First-principles data

1. Ta2O5 (Cmmm), (010) surface, 19.5 Å film: HSE06@PBE theoretical smallest valence-to-conduction band gap at the same k-point 3.807 eV; vs expt.: bulk Ta2O5 (Amm2): band gap = 4.0 eV (powder, diffuse reflectance)
2. (11-20) wurtzite cadmium telluride surface, 9.4 Å thick: HSE06@PBE theoretical smallest valence-to-conduction band gap at the same k-point 2.205 eV; vs expt.: CdTe (P63mc): band gap = 1.47 eV (film, UV-Vis absorption)
3. hexagonal Sn (tin) (P63/mmc), (0001)-oriented surface, H-passivated thin film, t = 7.7 Å: PBE+D3(BJ) theoretical smallest valence-to-conduction band gap at the same k-point 0.191 eV; vs expt.: bulk Sn (α (gray tin), Fd-3m): band gap = 0.0 eV (zero-gap)
4. (0 0 1) rocksalt rubidium chloride surface (Fm-3m), 16.7 Å thick: r²SCAN theoretical smallest valence-to-conduction band gap at the same k-point 5.475 eV; vs expt.: bulk RbCl (NaCl type, Fm-3m): band gap = 8.2 eV
5. (11-20) trigonal Al2AsBi surface (P3m1), 12.8 Å thick: B3LYP theoretical smallest valence-to-conduction band gap at the same k-point 1.639 eV
6. galena (lead sulphide) (Fm-3m), (0 0 1)-oriented surface, 9.0 Å thick: r²SCAN theoretical smallest valence-to-conduction band gap at the same k-point 1.283 eV; vs expt.: bulk PbS (rocksalt, Fm-3m): smallest direct gap = 0.41 eV (300 K, direct)
7. rhombohedral Al2O3 (aluminium oxide) (R3m): PBE0@PBE theoretical smallest valence-to-conduction band gap at the same k-point 6.753 eV; vs expt.: Al2O3 (α (corundum), R-3c): band gap = 9.0 eV (approximate value)
8. (1 0 0) t-zirconium oxide surface, 7.2 Å thick: optB88-vdW theoretical smallest valence-to-conduction band gap at the same k-point 3.459 eV; vs expt.: ZrO2 (tetragonal, P42/nmc): smallest direct gap = 5.87 eV (film, nanostructure, 5 nm layers in Al2O3 nanolaminate, Al2O3 absorption subtracted, optical transmission and reflection)
9. monoclinic ordered WS1.5Se0.5 (P2/m): rVV10 theoretical smallest valence-to-conduction band gap at the same k-point 1.362 eV
10. (11-20) rhombohedral Ga2NAs surface (R3m), 3.6 Å thick: DFT-LDA theoretical smallest valence-to-conduction band gap at the same k-point 2.161 eV
11. orthorhombic germanium monosulfide, 2D sheet, 1-layer slab: HSE06@PBE theoretical smallest valence-to-conduction band gap at the same k-point 2.481 eV; vs expt.: bulk GeS (Pnma): smallest direct gap = 1.59 eV (single crystal, 295 K, photoreflectance)
12. monoclinic BiSbSeTe2 (P2/m): HSE03 theoretical smallest valence-to-conduction band gap at the same k-point 0.346 eV